formula  space group  system  method  remark  ionization energy [eV]  expt.
alpha-PbO2-type TiO₂  -  (010) slab, 11.0 Å film  DFT-HSE06  -  8.13  TiO2 (anatase, I41/amd): ionisation energy = 7.3 eV (valence band maximum relative to vacuum)
ZnTe  F-43m  (110) surface, 8.7 Å film  HSE06@PBE  -  5.73  ionisation energy = 5.76 eV ((110) face)
beta-GaS  -  two-dimensional crystal, 1 layer  PBE+D4  -  6.37  GaS (P63/mmc): ionisation energy = 6.5 eV (ultraviolet photoemission in ultrahigh vacuum)
AlGaInAs₃  Cm  (010) slab, 8.2 Å film  DFT-r2SCAN  -  5.36  -
BiSbSe2Te  -  neutral Bi-on-Sb antisite in a sheet, 20-atom cell  DFT (LDA)  -  5.81  -
SnGeTeSe  -  sheet  DFT-r2SCAN  doubtful  4.00  -
Sn2F3I  Cmcm  (110) surface, 8.1 Å film  DFT-PBEsol  -  5.52  -
SnCdSb₂  P3m1  (11-20) slab, 9.2 Å film  DFT-PBEsol  -  4.62  -
SnCdSrH₂  P3m1  (11-20) slab, 9.5 Å film  DFT (LDA)  -  4.53  -
ordered Sn₀.₅Si₀.₅O₂  Cmmm  (010) slab, 16.1 Å film  HSE06@PBE  -  8.45  -
3R-WS2  R3m  sheet, 4 layers  PBE+D3(BJ)  doubtful  4.91  WS2 (R3m): ionisation energy = 5.74 eV (film, 1 layer)
PbCdSTe  R3m  (11-20) slab, 4.2 Å film  DFT-r2SCAN  -  5.33  -
BSbO4  I41/amd  (110) surface, 4.4 Å film  DFT-r2SCAN  -  8.41  -
BAlN₂  -  (11-20) slab, about 9 Å thick (on the ordered crystal's own axes), with In for the outermost Al  optB88-vdW  -  4.35  -
AlLiH₄  P-43m  (110) slab, 8.5 Å film  AM05  -  6.39  -
SrFCl  P6₃/mmc  (11-20) slab, 8.2 Å film  DFT-PBEsol  -  6.77  -
zinc-blende HgSe  -  (110) slab, 4.3 Å film  DFT-PBEsol  -  5.32  HgSe (F-43m): ionisation energy = 5.8 eV (photoelectric threshold)
TiSc₂SiO₇  Cm  (010) slab, 13.0 Å film  DFT-r2SCAN  -  6.50  -
hexagonal LiO  P6₃/mmc  (11-20) slab, 4.7 Å film  PW91  -  4.43  -
ordered Mg₀.₄Cd₀.₂Zn₀.₄S  R3m  (11-20) slab, 5.9 Å film  HSEsol  -  6.72  -
B2 CsH  -  (110) slab, 10.9 Å film  DFT-PBEsol  -  2.85  -
WSSe  R3m  two-dimensional crystal, 1 layer  PBE+D3(BJ)  doubtful  5.03  -
ordered SnSe₀.₅Te₀.₅  P2₁/m  two-dimensional crystal, 1 layer  HSE06@PBE  -  4.45  -
MoS₂  -  tungsten-on-molybdenum substitution in a sheet, 1 in 12  DFT-PBE  -  5.93  -